Au₃In₂₀CrSe₃₂ (Fmm2) was studied in r²SCAN+rVV10, where its shear modulus equals 15 GPa and its Young's modulus equals 39 GPa.

Within r²SCAN+rVV10, chalcopyrite silver thiogallate is found to have a density of 4.73 g/cm³, an energy above competing phases of -61 meV/atom and a cohesive energy of 3.71 eV/atom. As measured, AgGaS2 (I-42d) has a density of 4.702 g/cm³ (298 K).

TmNi₃As₂ (C2/m) was studied in r²SCAN+rVV10, where its bulk modulus equals 158 GPa.

Within G₀W₀@r²SCAN, Ca₂Si₅N₈ (Cc) is found to have a computed band gap by G0W0 of 5.40 eV. In experiments on Ca2Si5N8 (Cc), the optical gap is 4.44 eV (monoclinic).

Na_Cd in Cd₅OS₄ (I-4m2) was studied in r²SCAN, against HSE06's band edges, where its defect's donor level, below the conduction-band bottom equals 1.12 eV, its defect's acceptor level, above the valence-band top equals 0.62 eV, its defect's deepest level, from the nearer band edge equals 0.62 eV, its peak of the defect's emission equals 0.67 eV and its defect's classical barrier to capture equals 0.22 eV.

Within GGA-PBEsol, Zr₂Ga₃ (Fdd2) is found to have a shear modulus of 76 GPa and a Young's modulus of 188 GPa.

Within r²SCAN+D4, Ge2Te3 (P-31m) is found to have a volume of 34.3 Å³/atom.

Y₃Ni₇Ge₄ (C2/m) was studied in r²SCAN, where its volume equals 15.1 Å³/atom.

Within r²SCAN+D4, Nb₃Se₂ (I4/mmm) is found to have a barrier to sliding of 4.02 meV/Å² and a barrier to sliding, at the harder gap if there are two of 4.02 meV/Å².

Within the study of a defect (r²SCAN, against HSE06's band edges, with one trapped carrier's self-interaction removed), Beᵢ in orthorhombic calcium zirconium oxide is found to have a defect's formation energy in mid-gap, under the growth that favours it of -1.39 eV and an interstitial's formation energy in mid-gap, from its element of -1.67 eV.

Within HSE, Rb₃InO₃ (P2₁/c) is found to have a computed band gap of 3.47 eV.

Ba₂Ag₁₂In₇ (P-6) was studied in r²SCAN, where its volume equals 22.5 Å³/atom.

Within r²SCAN, Ni₃B (trinickel boride) (Pnma) (no spin) is found to have a volume of 9.2 Å³/atom. Experimentally, Ni3B (Pnma) has a volume of 9.48 Å³/atom (293 K, diffraction).

SrLaZnRuO₆ (P2₁) was studied in r²SCAN, where its largest atomic moment equals 1.53 μB, its magnetisation equals 0.00 T and its lead of parallel spins over the best other order equals -17 meV per magnetic atom.

Within r²SCAN, the (13-3) face of Na₂ZrO₃ (sodium metazirconate) (C2/c) is found to have a surface energy of 0.82 J/m2.

Within HSE06+D3, As₂Te₃ (arsenic tritelluride) (P2₁/m) is found to have a computed band gap of 0.33 eV. Experiment gives As2Te3 (amorphous) an optical gap of 0.83 eV (300 K, liquid quenched).